We ran r2SCAN meta-GGA on Ca2ErTaO6 (P21/c) and found that its formation energy is -3.51 eV atom⁻¹.

We ran r2SCAN+rVV10 on HfCo2 (P6/mmm) (no spin) and found that its formation energy is 0.02 eV atom⁻¹. In the lab, HfCo2 (Fd-3m) shows a formation enthalpy of -118 kJ/mol (by direct synthesis calorimetry).

We ran r2SCAN+rVV10 on La2PtSb2 (I-42d, no. 122) and found that its formation energy is -1.36 eV atom⁻¹.

When AgScSCl2 (P21/m) is calculated with r2SCAN meta-GGA, the formation energy is -1.66 eV atom⁻¹.

When PbY16Ni15O56 (R-3m, no. 166) is calculated with r2SCAN+U, the formation energy is -2.22 eV atom⁻¹.

We ran r2SCAN meta-GGA on TiMo2 (P-3m1, no. 164) and found that its formation energy is -0.10 eV atom⁻¹.

We ran r2SCAN meta-GGA on Co3CuGe4 (Pm) and found that its formation energy is -0.03 eV atom⁻¹.

We ran r2SCAN meta-GGA on BiAs3O6 (P4332, no. 212) and found that its formation energy is -1.28 eV atom⁻¹.

When Bi2O3 (R3, no. 146) is calculated with r2SCAN meta-GGA, the formation energy is -1.27 eV atom⁻¹. Experimentally, Bi2O3 (P21/c) has a formation enthalpy of -573.9 kJ/mol.

We ran r2SCAN+rVV10 on Al2CS (P-3m1, no. 164) and found that its formation energy is -0.73 eV atom⁻¹.

When Cs2LiAlAsP (Cmce, no. 64) is calculated with r2SCAN+rVV10, the formation energy is -0.78 eV atom⁻¹.

When UFe2SiC (Cmcm) is calculated with r2SCAN meta-GGA, the formation energy is -0.31 eV atom⁻¹.